DFT results

Formula & Symmetry & System & Functional & Result & observed \\
\hline
anatase-type SnO2 & I41/amd & - & HSE06 hybrid DFT & volume 13.5 Å³/atom & SnO2 (P42/mnm): volume = 11.92 Å³/atom (diffraction) \\
PbCO2Cl & C2/m, no. 12 & under biaxial strain of +1% in the (010) plane & DFT (PBEsol) & lowest optical phonon at the zone centre (negative if imaginary) 34.50 cm⁻¹; mean electronic relative permittivity 4.674; long-wavelength refractive index (mean over directions) 2.162 & - \\
RbKAgP & P21/m & - & N12 & bulk modulus 21 GPa & - \\
RuNi2Al3 & P-3m1 & - & SevenNet-l3i5 (machine-learned potential) & formation energy -0.71 eV/atom & - \\